Task: estimate the DFT (PBE) result for K3Ba2CaBi3 (Imm2).
Answer: density 4.16 g/cm³, energy above competing phases 57 meV/atom and cohesive energy 2.41 eV/atom

Q: What does r2SCAN meta-GGA give for Al2H3P3O12 (No. 1)?
A: The volume is 14.2 Å³ per atom.

Q: What does r²SCAN+rVV10 give for PtSi2As2 (Cc)?
A: The formation energy is -0.37 eV per atom.

Q: What does r2SCAN meta-GGA give for BeNi3 (No. 221)?
A: The net magnetic moment is 0.36 μB per atom.

Task: estimate the DFT (PBE) result for MoCu2S4 (No. 121).
Answer: computed band gap 1.18 eV

Task: estimate the DFT (PBE) result for MnSb2F12 (No. 2).
Answer: largest atomic moment 4.18 μB, magnetisation 0.00 T and lead of parallel spins over the best other order -10 meV per magnetic atom

Q: What does HSE06 hybrid DFT give for CdNH2I (No. 25)?
A: The computed band gap is 2.61 eV.

Q: What does r²SCAN+rVV10 give for AuPdCsCl6 (No. 216)?
A: The volume is 26.7 Å³ per atom.

Q: What does DFT (PBE) give for TiCs2Se3 (No. 63)?
A: The computed least direct gap is 0.91 eV.

Task: estimate the r2SCAN meta-GGA result for Ni3B2O6 kotoite.
Answer: volume 9.0 Å³ per atom
When Ni3B2O6 (Pnnm) is measured, the volume is 9.07 Å³/atom (diffraction).

Task: estimate the r²SCAN+U+rVV10 result for V3Cu2Na3F22 (No. 2).
Answer: net magnetic moment 0.00 μB per atom

Q: What does RPBE against the same structure give for CsPbAsO4 (Pnma) (compare: structure)?
A: The energy in RPBE above the lower structure in its try's report is 81 meV per atom.

Task: estimate the HSE06+D3 result for Mn2CaP2 (No. 164).
Answer: net magnetic moment 0.00 μB per atom

Task: estimate the r2SCAN meta-GGA result for Ni3GeAs5 (No. 31).
Answer: density 7.11 g/cm³, energy above competing phases 20 meV/atom, cohesive energy 3.82 eV/atom and states at Fermi level 0.31 per eV per atom

Task: estimate the r2SCAN meta-GGA result for BaLi2Ge2 (No. 139).
Answer: formation energy -0.51 eV per atom

Q: What does r²SCAN+rVV10 give for BaPbBi2 (P4/mmm)?
A: The formation energy is -0.55 eV per atom.